Calculations on rhombohedral CrWCN (R3m) with SevenNet-0 (machine-learned potential) yield a lowest q = 0 optical phonon frequency ν_opt (minus sign if imaginary) of -175.5 cm⁻¹.
Calculations on trigonal WMo2 (P-3m1) (-1.2% uniaxial strain parallel to [0001]) with EAM (force field) yield a lowest q = 0 optical phonon frequency ν_opt (minus sign if imaginary) of 156.6 cm⁻¹.
With SevenNet-0 (machine-learned potential), we obtain for LuMnCo (Imma) (remark: not the ground state) a lowest q = 0 optical phonon frequency ν_opt (minus sign if imaginary) of -27.09 cm⁻¹.
With DFT (PBEsol), we obtain for orthorhombic ZnSnPSb (I212121) a lowest q = 0 optical phonon frequency ν_opt (minus sign if imaginary) of 55.63 cm⁻¹.
With DFT (LDA), we obtain for rock salt silver monochloride (Fm-3m) (biaxially strained by -0.5% in the (001) plane) a lowest q = 0 optical phonon frequency ν_opt (minus sign if imaginary) of 121.9 cm⁻¹, a mean electronic dielectric constant ε∞ of 5.867, an orientationally averaged refractive index in the long-wavelength limit of 2.422 and a birefringence Δn (ne − no) of -0.019. Experimentally, unstrained AgCl (Fm-3m) has an electronic permittivity of 4. Experimentally, unstrained AgCl (chlorargyrite, Fm-3m) has a refractive index of 2.071 (at 589 nm).
With PET-OMat-S (machine-learned potential), we obtain for In2GaNAs2 (Cm) a lowest q = 0 optical phonon frequency ν_opt (minus sign if imaginary) of 60.19 cm⁻¹.
Calculations on orthorhombic ordered Si0.5Sn0.5 (Pmma) (biaxially strained by -1.6% in the (001) plane) with PET-MAD-S 1.6 (machine-learned potential) yield a lowest q = 0 optical phonon frequency ν_opt (minus sign if imaginary) of 75.31 cm⁻¹.
Calculations on rhombohedral zinc silicon nitride (R3m) with DFT (PBE) yield a lowest q = 0 optical phonon frequency ν_opt (minus sign if imaginary) of 164.7 cm⁻¹.
With DFT (LDA), we obtain for cubic Li3Ga (Fm-3m) (lattice fixed to that of Li3Ag) a lowest q = 0 optical phonon frequency ν_opt (minus sign if imaginary) of 206.0 cm⁻¹.
With DFT (PBE), we obtain for a 2D sheet of zirconium disulphide a lowest q = 0 optical phonon frequency ν_opt (minus sign if imaginary) of 145.9 cm⁻¹.
Calculations on hexagonal dilithium disulfide (P63/mmc) with DFT (PBEsol) yield a lowest q = 0 optical phonon frequency ν_opt (minus sign if imaginary) of 53.42 cm⁻¹.
With Vashishta (force field), we obtain for wurtzite indium monophosphide (P63mc) (-0.8% uniaxial strain parallel to [1-100]) a lowest q = 0 optical phonon frequency ν_opt (minus sign if imaginary) of 77.69 cm⁻¹.